Simulation summary

compound  symmetry  system  method  result  experiment
CLYC (CLYC)  -  at 3 GPa  GGA-PBE  volume 26.7 Å³ per atom  Cs2LiYCl6 (Fm-3m) at ambient pressure: volume = 28.82 Å³/atom (diffraction)
rhombohedral C2 Ge1 Sn2  No. 160  -  vdW-DF  formation energy 0.91 eV per atom  -